K2Cd2STeSe (Cm) (+1.5% biaxial strain in the (001) plane, other dimensions held) was studied in LAK, where its computed smallest direct gap equals 1.876 eV.
rhombohedral MgGa2HfO6 (R3) (+3% [0001] uniaxial strain) was studied in HSE06 hybrid DFT, where its computed smallest direct gap equals 5.200 eV, its energy relative to the unstrained cell equals 6.899 meV/atom and its uniaxial stress, positive in tension equals 7.193 GPa.
monoclinic Sc3GaAl2N6 (Cm) (-1.6% [001] uniaxial strain) was studied in HSE06 hybrid DFT, where its computed smallest direct gap equals 3.867 eV.
Within HSE06 hybrid DFT, tetragonal ordered MgS0.5Se0.5 (I4_1/amd) is found to have a computed smallest direct gap of 3.193 eV.
Within HSE06 hybrid DFT, Hg3CdS4 (Amm2) is found to have a computed smallest direct gap of 0.810 eV.
trigonal Pb4Zn2S3Te3 (P3m1) (under 3 GPa pressure) was studied in SOGGA, where its computed smallest direct gap equals 0.710 eV.
SbSnPS6 (R3) was studied in HSE06 hybrid DFT, where its computed smallest direct gap equals 1.292 eV.
10H-zinc sulfide (P6_3mc) (strained +0.75% in shear between [11-20] and [1-100]) was studied in HSE06 hybrid DFT, where its computed smallest direct gap equals 3.396 eV. In experiments on unstrained ZnS (F-43m), the band gap is 3.7 eV (295 K, optical transmission).
Within optB88-vdW, trigonal MgZn2O3 (P3m1) (-1.2% [11-20] uniaxial strain) is found to have a computed smallest direct gap of 1.217 eV. As measured, MgZn2O3 (alloy, P63mc) has a band gap of 3.99 eV (film, optical transmission).
Within evGW@r2SCAN, orthorhombic Li8SnGeO8 (Amm2) (strained +4.5% in shear between [010] and [001]) is found to have a computed smallest direct gap of 6.787 eV and a median energy of the optical transitions of 13.61 eV.
Within TASK, BiNbO4 (Cmc21) (+2% uniaxial strain along [010]) is found to have a computed smallest direct gap of 3.591 eV. As measured, BiNbO4 (P-1) has an optical gap of 3.36 eV (at an unstated temperature, by diffuse reflectance, on a polycrystal).
Within r2SCAN+rVV10, monoclinic C10H2I2O2S2 (C2/c) is found to have a computed smallest direct gap of 0.802 eV.